At the vdW-DF-cx+SOC level, Hf4ZrFe5 (space group P4/mmm) shows a density of states N(E) averaged over approximately EF ± 0.2 eV of 0.507 states/eV per atom.
At the TPSS level, FeCu intermetallic (space group P4/mmm, No. 123) shows a density of states N(E) averaged over approximately EF ± 0.2 eV of 0.826 states/eV per atom, an average band velocity magnitude at EF of 3.880 10⁵ m/s, an electron spin polarization in an energy window around EF of -62.84 % and a largest local spin magnetic moment μ_spin of 2.711 μB. Experimentally, Fe0.5Cu0.5 (alloy, Fm-3m) has an ordered moment of 2.35 μB (for Fe, low-temperature saturation magnetization).